{"compound": "pyrite-type NiSe2", "method": "PBE+D3", "remark": "D3 may have made this false", "spin magnetic moment of Ni [μB]": 0.00}
{"compound": "Ca3 O9 Si2 Zr1", "space_group": "P21/c, monoclinic", "method": "DFT-r2SCAN", "computed smallest valence-to-conduction band separation at the same k-point [eV]": 5.28}
{"compound": "inverse spinel NiFe2O4", "space_group": "Imma, orthorhombic", "method": "DFT (LDA)", "G_iso [GPa]": 66.5, "orientation-averaged Young's modulus [GPa]": 182, "isotropic Poisson's ratio": 0.370, "expt.": "NiFe2O4 (Fd-3m): Young's modulus 180 GPa, Poisson's ratio 0.327 (polycrystal, 298 K); NiFe2O4 (trevorite, Fd-3m): shear modulus 71.3 GPa (ultrasonic)"}
{"compound": "Ag1 Ge1 Yb1", "space_group": "P-62m, hexagonal", "method": "r²SCAN+D3", "G_iso [GPa]": 36.8, "orientation-averaged Young's modulus [GPa]": 95.9, "isotropic Poisson's ratio": 0.303, "C11 [GPa]": 118, "C12 [GPa]": 54.0, "C13 [GPa]": 68.8, "expt.": "C11 61.8 GPa (ZrNiAl type, single crystal, 4.2 K, ultrasonic phase comparison)"}
{"compound": "Ba1 O9 Te4", "space_group": "C2/c, monoclinic", "method": "PBE0", "computed band-gap energy [eV]": 5.11}
{"compound": "Al2 Cu1 O4", "space_group": "Fd-3m, cubic", "method": "revTPSS", "cell volume per atom [A^3/atom]": 9.5, "expt.": "volume 9.40 Å³/atom (diffraction)"}
{"compound": "fcc Ca", "space_group": "Fm-3m, cubic", "method": "RPBE", "bulk elastic modulus [GPa]": 16, "expt.": "bulk modulus 17.2 GPa"}
{"compound": "Cd6 Yb1", "space_group": "I23, cubic", "method": "RPBE", "cell volume per atom [A^3/atom]": 24.9, "expt.": "volume 22.76 Å³/atom (diffraction)"}
{"compound": "Au", "space_group": "Fm-3m, cubic", "method": "revTPSS", "G_iso [GPa]": 30.2, "orientation-averaged Young's modulus [GPa]": 85.8, "isotropic Poisson's ratio": 0.419, "C11 [GPa]": 199, "C12 [GPa]": 166, "C13 [GPa]": 166, "expt.": "shear modulus 28 GPa (hard), Young's modulus 80 GPa, Poisson's ratio 0.44 (annealed), C11 201.6 GPa (single crystal, 0 K), C12 157 GPa (fcc)"}
{"compound": "Cs1 O6 Sc1 Se2", "space_group": "Pnma, orthorhombic", "method": "HSEsol", "computed smallest valence-to-conduction band separation at the same k-point [eV]": 5.89, "expt.": "optical gap 5.2 eV (298 K, UV-vis diffuse reflectance)"}
{"compound": "F1 Li1", "space_group": "Fm-3m, cubic", "method": "PBE0", "TO phonon wavenumber at the Brillouin zone centre [cm^-1]": 290, "expt.": "zone-centre TO phonon 306 cm⁻¹ (295 K, main mode of two-oscillator fit, infrared reflectivity oscillator fit)"}
{"compound": "spinel ZnFe2O4", "method": "DFT-r2SCAN", "formation energy [eV atom⁻¹]": -1.64, "expt.": "formation enthalpy -1179 kJ/mol (298 K)"}